First-principles data

Formula, Space group, Case, Method, Remark, Result, measured
CdSc2SnO6, "R3, No. 146", +0.5% [0001] uniaxial strain, DFT-r2SCAN, -, median energy of optical transitions 8.292 eV; E_strained − E_unstrained 0.127 meV/atom; tension-positive uniaxial stress 0.879 GPa, -
Sc3Hf2ZrRu3Ir3, "Imm2, No. 44", under biaxial strain of -0.75% in the (010) plane, DFT-HSE06, -, calculated bandgap energy 0.00 eV, -
Cu3As2O8, "P-1, No. 2", -, DFT-HSE06, not the ground state, V/N 12.3 Å^3/atom, Cu3As2O8 (P21/c): volume 11.37 Å³/atom (diffraction)
Au2Ag2Ga, "C2/c, No. 15", -, SG4, -, D(E) averaged from about 0.2 eV below to about 0.2 eV above EF 0.323 states/eV per atom, -
Mn2GeCl6, "C2/m, No. 12", "spin spiral, turn angle 90°", optB86b-vdW+U, -, magnetic moment per atom 0.00 Bohr magnetons per atom, -
InTe, Fm-3m, at 1.5 GPa, HSE12s, -, calculated bandgap energy 0.00 eV, "InTe (tetragonal TlSe-type, I4/mcm) at ambient pressure: band gap 0.4 eV (77 K, scanning tunnelling spectroscopy)"
epsilon-Co, "P4132, No. 213", under biaxial strain of -1.2% in the (001) plane, DFT-PBEsol, -, magnetic moment per atom 1.60 Bohr magnetons per atom, unstrained Co (P63/mmc): saturation moment per atom 1.8 μB (saturation magnetization)
C2H4O2SSe, "Pc, No. 7", -2% [010] uniaxial strain, r2SCAN+D3(BJ), doubtful, hole eff. mass (directional harmonic avg.) 1.581 m_0, -